DFT results

Ga$_2$AlPSb$_2$ in No. 119 | HSE06@PBE | theoretical bandgap energy 1.12 eV
bcc elemental lithium, -0.8% biaxial strain in the (001) plane | LDA | V/N 18.8 Å³ per atom; vs lab value: unstrained Li (Im-3m): volume 21.61 Å³/atom (293 K, diffraction)
Hf in Fm-3m | GGA-PBEsol | unit-cell parameter a 4.410 Å | calculated density 13.82 g/cm³ | mean nearest-neighbour distance 3.118 Å | average bond length from Hf to its 12 closest atoms 3.118 Å; vs lab value: Hf (hcp, P63/mmc): density 13.3 g/cm³ (298 K)
magnesium germanium nitride (MgGeN$_2$) in No. 156 | GGA-PBEsol | compression modulus 139 GPa